trigonal Pd$_3$Au$_2$CuSn$_6$ in P-3m1, no. 164 was studied in PBE, where its E$_{form}$ equals -0.33 eV per atom. Within PET-MAD-S 1.6 (machine-learned potential), a neutral Nb vacancy (3-fold site) in Ti2NbAlC2 in P3m1 (48-atom cell, from the pure elements) is found to have an E$_{form}$ of 4.39 eV. The (11-20) surface of In4GaP3Sb2 in R3m (8.5 Å film) was studied in PBEsol, where its electron affinity equals 3.98 eV. Within PBE, rock-salt ScN in Fm-3m is found to have an atomic volume of 11.5 Å^3/atom. As measured, it has a volume of 11.46 Å³/atom (diffraction). Ge at the Si position (Ge$_{Si}$) in 3C-silicon carbide in F-43m, no. 216 (1 in 16) was studied in MS2 (remark: doubtful: it includes the strain energy of another functional's geometry), where its substitution energy equals 1.24 eV. Sb at the Si position (Sb$_{Si}$) (site 3 of 3) in monoclinic Sn$_2$GeSi$_3$N$_8$ in Pm, no. 6 (1 in 6) was studied in PBE, where its lattice constant a equals 8.248 Å, its b equals 3.195 Å, its unit-cell edge length c equals 8.212 Å, its avg. dopant–NN distance (4 neighbors) equals 2.064 Å and its per-atom volume change ΔV/V$_0$ equals 5.802 %. A neutral vacant Se site (Va$_{Se}$) (site 1 of 2) in 4H-tin(IV) selenide (under -3% of biaxial strain in the (0001) plane, 24-atom cell, Se-rich) was studied in PBE+D3(BJ), where its E$_{form}$ equals 1.32 eV. Within PET-MAD-S 1.6 (machine-learned potential), AlInGa₂Sb₃As in Pm, #6 is found to have a modulus of rigidity (Hill average) of 27.23 GPa, an E$_{VRH}$ of 69.00 GPa, a largest normal-mode wavenumber at the simulation cell's Brillouin-zone center of 337.3 cm^-1 and a mixing energy relative to AlInGa$_2$Sb$_4$ and AlInGa$_2$As$_4$ in the Pm structure of 33.16 meV atom⁻¹. the tetragonal Nb$_3$B$_2$(100) surface in P4/mbm, no. 127 (9.2 Å film) was studied in LDA, where its density of states within about 0.2 eV of the Fermi energy equals 0.520 states/eV per atom. The (110) surface of CsCl-type RbBr in Pm-3m (11.5 Å film) was studied in HSE06, where its theoretical smallest valence-to-conduction band gap at the same k-point equals 4.729 eV. As measured, bulk RbBr (rock salt, Fm-3m) has a band gap of 7.2 eV (mostly low-temperature values). Cd2ZnS3 in C2 was studied in r2SCAN+D4 (remark: doubtful: it includes the strain energy of another functional's geometry), where its E$_{form}$ equals -0.91 eV per atom. The (100) surface of ScIn3Te4 in I-42m (12.4 Å film) was studied in LDA, where its ionization energy equals 5.21 eV. Within rigid-ion Morse (force field), SiGe3O8 in P2 is found to have an atomic volume of 9.1 Å^3/atom. Within PBE, rhombohedral Sb in R-3m (remark: doubtful) is found to have a density of states within about 0.2 eV of the Fermi energy of 0.072 states/eV per atom. Within LDA, the tetragonal GaAl$_2$As$_3$(100) surface in I-4m2, no. 119 (4.0 Å film) is found to have an ionization energy of 5.57 eV. Within PBE, a neutral Sn-on-Ge antisite (site 1 of 3) in SnGe3SeTe3 in P1 (under -1% of biaxial strain in the (001) plane (on the ordered crystal's own axes), 32-atom cell) is found to have a mean outward NN displacement Δr around the defect of 0.090 Å and a largest displacement of a host atom of 0.120 Å.